Crystal; Symmetry; Case; Theory; Remark; Result; lab value
Pd4Ag2ZnGa; P4/mmm, #123; on the lattice of Pd4Ag2ZnHg; GGA-PBEsol; -; "density of states N(E) averaged over approximately E_F ± 0.2 eV 0.290 states/eV per atom; Voigt–Reuss–Hill shear modulus 44.06 GPa; isotropic Young's modulus in the Voigt–Reuss–Hill (VRH) scheme 117.4 GPa; elastic stiffness c11 171.9 GPa; elastic stiffness c12 76.72 GPa; elastic stiffness c13 103.3 GPa"; -
ordered TiFeIrAl0.5Ga0.5; P-4m2, #115; -; LDA; doubtful: it includes the strain energy of another functional's geometry; ΔE_f -0.78 eV atom⁻¹; -
Co3NP; Cmcm, #63; -; MACE-MPA-0 (machine-learned potential); -; lowest q = 0 optical phonon frequency ν_opt (minus sign if imaginary) 18.40 cm-1; -
Sn; Pm-3m; -; rSCAN; -; atomic volume 28.7 Å^3/atom; Sn (I41/amd): volume = 27.06 Å³/atom (298 K, diffraction)
ZrPt2S6; C2/m, #12; -0.5% uniaxial strain along [010]; GLLB-SC; -; calculated bandgap energy 1.71 eV; -
GdAgOSe; P4/nmm, #129; +4.5% biaxial strain in the (001) plane; PBEsol+SOC; -; net magnetization 1.74 Bohr magnetons per atom; -
In8AlGaAs10; Cm; -; r²SCAN; -; calculated bandgap energy 0.31 eV; -
SnPbAs2; R3m, #160; -; r2SCAN+rVV10; -; lowest q = 0 optical phonon frequency ν_opt (minus sign if imaginary) 51.79 cm-1; -
LaNiBi2; P4/nmm; -; GGA-PBEsol; -; lowest q = 0 optical phonon frequency ν_opt (minus sign if imaginary) -45.23 cm-1; -
BaAlInPo4; P4222; -; LDA; -; hole eff. mass (directional harmonic avg.) 0.195 m0; -
Ruddlesden-Popper Ba2SnO4; I4/mmm; -1% uniaxial strain along [110]; r2SCANh; -; "calculated minimum direct band gap 4.691 eV; median of the energy distribution of optical transitions 10.15 eV"; -
Mo3Zn; Pm-3n; -; r²SCAN; -; bulk modulus B 239 GPa; -
CsCl-type cobalt monosilicide; Pm-3m, #221; -1.5% biaxial strain in the (001) plane; GGA-PBEsol; -; calculated bandgap energy 0.00 eV; -
chalcopyrite silver aluminum disulfide; -; -; HSE06; -; "calculated minimum direct band gap 3.182 eV; structural energy difference relative to the Ama2 form -113.4 meV atom⁻¹"; band gap = 3.13 eV (single crystal, room-temperature gap)
Pd3Pt9Al4; Amm2, #38; -; LDA; doubtful: it includes the strain energy of another functional's geometry; ΔE_f -0.71 eV atom⁻¹; -
TiSnPt2S8; P2/m, #10; -; HSE06; -; calculated minimum direct band gap 0.947 eV; -
Ba6Ni5O15; R32, #155; -; BEEF-vdW; -; largest on-site spin moment 1.497 μ_B; -
Pb2Ti4O9F2; C2/m, #12; +2% biaxial strain in the (010) plane; optB88-vdW; doubtful; hole eff. mass (directional harmonic avg.) 3.437 m0; -
KTlAu2I4; I222; -; HSE06; doubtful: two programs disagree under PBEsol; hole eff. mass (directional harmonic avg.) 1.188 m0; -
MnTcF6; Fm-3m, #225; no spin; PBEsol+U; -; atomic volume 14.3 Å^3/atom; -
HfTa5Si4; P4/m; -; optPBE-vdW; -; density of states N(E) averaged over approximately E_F ± 0.2 eV 0.516 states/eV per atom; -
YbNi2Ge2; I4/mmm, #139; +3% uniaxial strain along [001]; r2SCAN+rVV10; -; atomic volume 15.8 Å^3/atom; -
LaVS4; I4_1/a, #88; -; revPBE0; -; calculated bandgap energy 2.38 eV; -
Au3In2; P-3m1, #164; +1.6% biaxial strain in the (10-10) plane; r²SCAN; -; "density of states N(E) averaged over approximately E_F ± 0.2 eV 0.269 states/eV per atom; strain energy E_s 0.043 meV atom⁻¹; average in-plane stress (tensile positive) 0.428 GPa"; -